First-principles data

Compound & Space group & System & Theory & Result & experiment \\
\hline
Sr4Al5Cd & Amm2 & - & hybrid DFT (HSE06) & formation energy per atom -0.21 eV per atom & - \\
NpSn3 & P4/mmm & (100) plane strained biaxially by +1.5% & hybrid DFT (HSE06) & magnetic moment per atom 0.00 μ_B/atom & - \\
WPdNi2Ge2 & P4mm & - & hybrid DFT (HSE06) & calculated E_gap 0.00 eV & - \\
Na2InNiF8 & P2/m & - & r2SCAN+rVV10 & maximum local spin moment 0.908 μ_B & - \\
Hf3MnPd12 & P4/mmm & - & rMS-RPBEl & calculated E_gap 0.00 eV & - \\
yttrium iron garnet (YIG) & - & - & DFT (r2SCAN) & formation energy per atom -2.48 eV per atom & formation enthalpy = -4980 kJ/mol (cubic garnet, powder, 298 K, oxide melt drop solution calorimetry) \\
CaMnF6 & R-3 & - & rSCAN & calculated E_gap 3.34 eV & - \\
TlNbF8 & Amm2 & - & WC & V/N 14.0 Å3/atom & - \\